In the lab, NbIrSi (Pnma) shows a volume of 14.76 Å³/atom (diffraction). HSE06 gives NbIrSi (Pnma) a mean atomic volume of 15 Å³ per atom. PBEsol gives LiCa2AgCl6 (R3) ((0001) in-plane biaxial strain of +1%) a mean atomic volume of 24 Å³ per atom. MACE-MPA-0 (machine-learned potential) gives Y6FeO12 (R-3) a mean atomic volume of 14 Å³ per atom. PBEsol gives Nb2Ni7 (C2/m) a mean atomic volume of 12 Å³ per atom. r2SCAN predicts that GeSiC (Ima2) has a mean atomic volume of 14 Å³ per atom. HSE06 gives CaIn2Sb (P4/mmm) a mean atomic volume of 27 Å³ per atom. PBEsol gives Cs3Cl2Br (P-6m2) (-0.8% uniaxial deformation along [0001]) a mean atomic volume of 42 Å³ per atom. r2SCAN predicts that Hf5Pd3 (P4/mmm) has a mean atomic volume of 19 Å³ per atom. HSE06 gives Mg4SnSiO8 (P3m1) a mean atomic volume of 11 Å³ per atom. PBEsol gives La4GePTe2 (P2/m) a mean atomic volume of 30 Å³ per atom. r2SCAN gives PtCuSn6 (R-3) a mean atomic volume of 24 Å³ per atom. In experiments on unstrained NbN (P63/mmc), the volume is 10.55 Å³/atom (diffraction). PET-OMat-S (machine-learned potential) predicts that anti-NiAs-type NbN (+1.5% uniaxial deformation along [11-20]) has a mean atomic volume of 11 Å³ per atom. r2SCAN+rVV10+SOC predicts that YZnPb (P63/mmc) has a mean atomic volume of 24 Å³ per atom. PET-OMat-S+D3(BJ) (machine-learned potential) predicts that ordered MgSb0.5As1.5 (Cmc21) has a mean atomic volume of 27 Å³ per atom. HSE06 gives ordered Cd0.25Mg0.75S (Pmm2) a mean atomic volume of 23 Å³ per atom. r2SCAN+D3(BJ) gives HfSn3S6Se2 (P3m1) (-3% biaxial strain in the (10-10) plane) a mean atomic volume of 23 Å³ per atom.